[PET-OMat-S+D3(BJ) (machine-learned potential)] PbMgCl2Br2 (Cm): lowest optical phonon at the zone centre (negative if imaginary) = 48.16 cm⁻¹
[DFT-PBEsol] ordered Sr0.5Ca0.5Cd2P2 (C2/m): transverse speed of sound in a polycrystal = 2.678 km/s, elastic Debye temperature = 313.9 K
[PET-MAD-S 1.6+D3(BJ) (machine-learned potential)] wurtzite magnesium telluride: volume = 33.2 Å³ per atom [measured: volume 32.42 Å³/atom (diffraction)]
[DFT-PBEsol] Al5Ti3 (Pmmm), uniaxial strain ε = -2% along [100]: density of states within about 0.2 eV of the Fermi level = 0.569 states/eV per atom, energy relative to the unstrained cell = 3.209 meV/atom, uniaxial stress, positive in tension = -2.927 GPa